Simulation summary

Crystal, Symmetry, Case, Functional, Remark, Result, measured
RbBS2, -, "(11-20) film, ≈8 Å thick, Rb → Cs substitution at the outermost Rb sites", sX-LDA, -, computed min. direct gap 3.302 eV, -
VAgSrTe3, #11, "(010)-oriented surface, 8.4-Å-thick slab", DFT-r2SCAN, doubtful: it includes the strain energy of another functional's geometry, surface energy γ 0.45 J/m2, -
CaMg3Mo4O16, C2, -, TM, -, electron band mass 3.02 m_0, -
Y3SeS2, #164, -, DFT-PBEsol, -, density of states N(E) averaged over approximately EF ± 0.4 eV 0.465 states/eV per atom, -
Na2LiRhH6, Fm-3m, "(110) surface, 10.2 Å film", DFT-HSE06, -, computed min. direct gap 4.059 eV, -
AgPt2Sc, #139, "point defect Ta_Sc, 1 of 8 replaced", DFT-r2SCAN, -, density of states N(E) averaged over approximately EF ± 0.4 eV 0.347 states/eV per atom, -
Tl3SeF, #11, "(010)-oriented surface, 6.3-Å-thick slab", DFT-HSE06, -, E_vac − E_VBM 4.64 eV, -
In4AuNi, #123, -, DFT-PBEsol, -, density of states N(E) averaged over approximately EF ± 0.4 eV 0.390 states/eV per atom, -
YAl2In3Te6, C2/m, -, DFT-r2SCAN, -, V/N 30.8 Å³ per atom, -
Bi2La3S, #164, "(11-20)-oriented surface, 8.9-Å-thick slab", DFT-HSE06, doubtful: it includes the strain energy of another functional's geometry, surface energy γ 0.84 J/m2, -
InCuTe2, #31, "(100)-oriented surface, 6.6-Å-thick slab", GW (G0W0 from PBE), -, computed min. direct gap 1.272 eV, bulk InCuTe2 (I-42d): band gap = 1.06 eV
InCsF3, #148, -, DFT-HSE06, -, computed bandgap energy 4.30 eV, -
Mo3KTe3, #176, -, DFT-r2SCAN, -, formation energy -0.59 eV/atom, -
Hf3ZnO, Cmcm, -, DFT-r2SCAN, -, density of states N(E) averaged over approximately EF ± 0.2 eV 0.516 states/eV per atom, -
Y2Pd2Al, P4/mbm, "neutral Pd vacancy, 30-atom cell", DFT-PBEsol, -, density of states N(E) averaged over approximately EF ± 0.4 eV 0.670 states/eV per atom, -
ScSeCl, Pmmn, "sheet, 1 layer", HSE06+D3, -, cleavage energy Ecl 0.19 J/m2, -